Calculated properties

Calculations on Sn5SSe4 (No. 166) ((0001) in-plane biaxial strain of +1%, no out-of-plane cell relaxation) with PBEsol yield a strain energy Es of 1.916 meV per atom and an average in-plane normal stress (+ tensile, − compressive) of 1.214 GPa. With PBEsol, we obtain for RbH8InN4 (No. 85) ((001) in-plane biaxial strain of +1.5%, no out-of-plane cell relaxation) a CBM effective mass of 0.42 m₀. Calculations on 6R-lead(II) iodide (No. 166) with rev-vdW-DF2 yield a CBM effective mass of 0.33 m₀. With PBEsol, we obtain for YSc2N3 (No. 164) a frequency of the lowest Γ-point optical mode (negative values denote imaginary frequencies) of 154.3 cm^-1. With PBE, we obtain for BaSrHf2O6 (P4/mmm) (at 3 GPa) an arithmetic mean of the Voigt and Reuss shear moduli of 104.4 GPa, an E_VRH of 261.1 GPa, a c11 of 351.9 GPa, a c12 of 86.31 GPa and a c13 of 84.09 GPa. Calculations on HfZrGeSiO8 (No. 82) (uniaxial strain ε = +1.5% along [100]) with PBE yield a unit cell dimension c of 10.57 Å, a ρ of 6.647 g/cc, an average distance from each atom to its closest neighbor of 1.803 Å, a shortest bond length from Zr to its first coordination sphere of 2.192 Å, a maximum first-shell Zr–neighbour separation r_max of 2.257 Å and an average transverse strain of -0.480 %. With r2SCAN, we obtain for Ru2NiGe2Si (P3m1) an electronic density of states near the Fermi level (within about 0.2 eV) of 0.895 states/eV per atom. With PBE0@PBE, we obtain for Cd6S3Se2Te (P31m) (+1.5% uniaxial strain along [1-100]) a calculated electronic band gap of 2.0 eV. Calculations on Ga6Se7 (No. 11) with PBEsol yield a lattice constant a of 8.785 Å, a unit-cell edge length b of 3.825 Å, a unit cell dimension c of 16.59 Å, a ρ of 5.870 g/cc, an average distance from each atom to its closest neighbor of 2.545 Å and a cell angle beta (conventional cell) of 99.77 °. With PBEsol, we obtain for wurtzite AlP (P63mc) (at 3 GPa) a calculated minimum direct band gap of 2.435 eV. When AlP (phase not stated) at ambient pressure is measured, the smallest direct gap is 3.62 eV (77 K). Calculations on CuZnO2 (No. 156) with SCAN yield an electronic density of states near the Fermi level (within about 0.2 eV) of 0.629 states/eV per atom and an average electron speed at the Fermi level of 2.269 10⁵ m/s. Calculations on Cr2AlBi (No. 4) (biaxially strained by +2% in the (001) plane) with LDA yield a calculated electronic band gap of 0.0 eV. Calculations on In2Ga3N5 (No. 160) (biaxially strained by +2% in the (0001) plane) with PBEsol yield an ε⊥ (normal to the (0001) plane) of -1.012 %. With LDA, we obtain for δ-hafnium nitride a lattice constant a of 4.465 Å, a ρ of 14.36 g/cc and an average distance from each atom to its closest neighbor of 2.233 Å. As measured, HfN (Fm-3m) has a = 4.54 Å (rock-salt) and a density of 14 g/cm³ (theoretical density). Calculations on fcc gold with RPBE yield a V/N of 18 Å³ per atom. When Au (Fm-3m) is measured, the volume is 16.88 Å³/atom (293 K, diffraction). Calculations on RuCoSi4 (No. 166) (at 3 GPa) with r2SCAN yield a lattice constant a of 3.697 Å, a unit cell dimension c of 20.46 Å, a ρ of 5.602 g/cc, an average distance from each atom to its closest neighbor of 2.292 Å, a shortest bond length from Ru to its first coordination sphere of 2.435 Å and a maximum first-shell Ru–neighbour separation r_max of 2.546 Å. Calculations on Zn7S2Se5 (No. 160) (uniaxial strain ε = +2.25% along [0001]) with LDA yield a V/N of 21 Å³ per atom. With LAK, we obtain for Hf5Si3 (P63/mcm) (on the lattice of Ti5Si3) an electronic density of states near the Fermi level (within about 0.4 eV) of 0.340 states/eV per atom. Calculations on V3Hf2Ta3C8 (No. 6) (biaxially strained by +1% in the (100) plane) with PBE yield a V/N of 11 Å³ per atom. Calculations on ScCu2AlO4 (C2/m) with PBEsol yield a ⟨dNN⟩ (Al site, 6-fold coordination) of 1.942 Å. Calculations on Al4P3N (No. 38) with LDA (remark: doubtful) yield an arithmetic mean of the Voigt and Reuss shear moduli of 52.31 GPa, an E_VRH of 133.6 GPa, a Hill-averaged Poisson ratio of 0.277, a HV (empirical estimate) of 7.899 GPa, a vL (polycrystal) of 8.060 km/s and a polycrystalline transverse sound velocity of 4.480 km/s. Calculations on Ni4GeSi (No. 26) with SevenNet-l3i5 (machine-learned potential) yield a V/N of 11 Å³ per atom. With PBE, we obtain for WP2 (C2/m) (-1% biaxial strain in the (001) plane) a lattice constant a of 8.441 Å, a unit-cell edge length b of 3.158 Å, a unit cell dimension c of 7.535 Å, a ρ of 9.287 g/cc, an average distance from each atom to its closest neighbor of 2.386 Å and a shortest bond length from P to its first coordination sphere of 2.185 Å. When WP2 (alpha, monoclinic OsGe2-type, C2/m) is measured, a = 8.49, b = 3.162, c = 7.456 Å (single crystal, single-crystal X-ray diffraction, on the paper's own axes). When unstrained WP2 (α, C2/m) is measured, the density is 9.3 g/cm³. Calculations on GeSnO4 (No. 115) with revPBE yield a V/N of 11 Å³ per atom. Calculations on Sn4S3Se (No. 12) with HSE06@PBE (remark: doubtful: the step to a band edge, which was taken from another method's bands, may not hold here) yield a calculated electronic band gap of 0.0 eV. In the lab, SnS0.75Se0.25 (alloy, orthorhombic, Pnma) shows a smallest direct gap of 1.2 eV (film, UV-Vis transmission). With PBEsol, we obtain for Na6MnTe4 (P63mc) (no spin) an E − EFM (FM-initialized reference) of 2517 meV per Mn atom. With PBE, we obtain for Nb2CrSi6 (No. 21) a bulk elastic modulus of 180 GPa. With PBE, we obtain for Co3Mn2S2 (No. 166) ((0001) in-plane biaxial strain of -4.5%, no out-of-plane cell relaxation) a calculated electronic band gap of 0.0 eV. Calculations on Hf2VN3 (No. 139) (at the lattice parameters of Hf2ZrN3) with r2SCAN yield a degree of spin polarisation around EF of 19.16 % and a largest on-site spin moment of 2.178 Bohr magnetons. With PBEsol, we obtain for rock-salt TiC (Fm-3m) (remark: without LO-TO splitting) a top zone-centre optical mode of 539 cm^-1. Calculations on δ-MoN (P63mc) (-1.5% biaxial strain in the (0001) plane) with PBE yield a calculated electronic band gap of 0.0 eV. Experimentally, unstrained MoN (hexagonal, ordered, P63mc) has a band gap of 0 eV (a metal, no gap). With SevenNet-0 (machine-learned potential), we obtain for BAlAsSb (No. 6) a V/N of 21 Å³ per atom.